Within r2SCAN+D3(BJ), a sheet of Sb4S3Te3 (P2/m) (3 layers) (remark: doubtful: the cells may differ in a second way, such as a distortion that only some of them made, so their differences needn't come from the stated change) is found to have an electron affinity of 4.8 eV.
Within DFT-HSE06, the BeCsF3(100) surface (P2_12_12_1) (9.6 Å film) is found to have an electron affinity of 0.6 eV.
Within r2SCAN+D3(BJ)-ATM, the actinium oxybromide(101) surface (P4/nmm) (11.1 Å film) is found to have an electron affinity of 0.8 eV.
A neutral molybdenum-on-selenium antisite (Mo(Se)) (next to 2 Mo and 1 W) in a sheet of VMoWSe6 (27-atom cell) was studied in BEEF-vdW (remark: doubtful), where its electron affinity equals 4.8 eV.
A sheet of Ca2SCl2 (R-3m) (3 layers) was studied in PBEsol+D3(BJ), where its electron affinity equals 3.4 eV.
the HgCd2Te3(010) surface (Pmn2_1) (13.8 Å film) was studied in sX-LDA, where its electron affinity equals 4.3 eV.
Within HISS, the (100) surface of Ag3AsS4 (Pmn21) (15.5 Å film) is found to have an electron affinity of 4.1 eV.
the ordered Mg0.5Zn0.5O(100) surface (Pmma) (6.4 Å film) was studied in r2SCAN+D4, where its electron affinity equals 2.4 eV.
Within DFT-r2SCAN, the YO2(010) surface (C2/m) (5.6 Å film) is found to have an electron affinity of 1.1 eV.
Within HISS, the Ga2PBi(110) surface (I-42d) (10.4 Å film) is found to have an electron affinity of 3.9 eV.
the Al2Ga3P2Sb3(11-20) surface (R3m) (4.1 Å film) was studied in DFT-PBEsol, where its electron affinity equals 3.8 eV.
Within DFT (LDA), a sheet of GeS (P63mc) (2 layers) (remark: doubtful) is found to have an electron affinity of 4.9 eV. As measured, GeS (Pnma) has an electron affinity of 4.11 eV (photoemission ionisation energy minus band gap).
Within HSE12s, a two-dimensional structure of vanadyl phosphate is found to have an electron affinity of 5.5 eV.
the lead hafnate(110) surface (C2/m) (14.9 Å film) was studied in DFT-PBEsol, where its electron affinity equals 2.6 eV.
Within DFT-HSE06, the (010) surface of Cs2NH5 (Cm) (6.6 Å film) is found to have an electron affinity of 0.7 eV.
the ordered In0.5Al0.5Te(11-20) surface (R3m) (4.1 Å film) was studied in DFT-r2SCAN, where its electron affinity equals 4.5 eV.
Within DFT (LDA), the GaAgSTe(010) surface (Cc) (4.2 Å film) is found to have an electron affinity of 3.9 eV.
Within DFT-PBEsol, the (001) surface of Al2V2O7 (C2/c) (4.8 Å film) is found to have an electron affinity of 4.7 eV.
A (11-20)-oriented film of BiSrO3 (about 12 Å thick (on the ordered crystal's own axes), with S for the outermost O) was studied in DFT-PBEsol, where its electron affinity equals 5.2 eV.
the BiInS2(010) surface (C2/m) (5.6 Å film) was studied in DFT (LDA), where its electron affinity equals 4.8 eV.
A sheet of TiSnS3Se (Cm) (1 layer) was studied in r2SCAN+D3(BJ) (remark: doubtful), where its electron affinity equals 6.3 eV.
Within DFT-PBEsol, the KFrI2(10-10) surface (R-3m) (9.0 Å film) is found to have an electron affinity of 2.5 eV.
Within sX-LDA, the (010) surface of SnO (P212121) (5.4 Å film) is found to have an electron affinity of 3.2 eV. When SnO (P4/nmm) is measured, the electron affinity is 3.8 eV (printed film about 4 nm thick, UPS).
the In2RbCsO2(010) surface (Cm) (3.6 Å film) was studied in DFT-HSE06 (remark: doubtful: the cells may differ in a second way, such as a distortion that only some of them made, so their differences needn't come from the stated change), where its electron affinity equals 1.2 eV.
Within HISS, the gadolinium disulfide(001) surface (P2_1/c) (7.8 Å film) is found to have an electron affinity of 3.9 eV.
the Zn2CaSb2(110) surface (Amm2) (12.2 Å film) was studied in DFT-PBEsol (remark: doubtful: the cells may differ in a second way, such as a distortion that only some of them made, so their differences needn't come from the stated change), where its electron affinity equals 3.7 eV.
Within DFT-r2SCAN, the ordered In0.75Al0.25As(11-20) surface (P3m1) (6.3 Å film) is found to have an electron affinity of 4.2 eV.
Within HSE06+D3, a two-dimensional structure of VMg2I6 (P-31m) (2 layers) is found to have an electron affinity of 2.5 eV.
the potassium azide(11-20) surface (R-3m) (6.2 Å film) was studied in DFT-HSE06, where its electron affinity equals 0.8 eV.
Within DFT-PBEsol, the (010) surface of ZnSnO3 (Pnc2) (15.6 Å film) is found to have an electron affinity of 5.1 eV.
the chromium(II) bromide(001) surface (P4_2/mnm) (9.4 Å film) was studied in DFT-r2SCAN, where its electron affinity equals 4.9 eV.
the TlNa2PO4(100) surface (I-42m) (8.4 Å film) was studied in r2SCAN+D3(BJ), where its electron affinity equals 3.4 eV.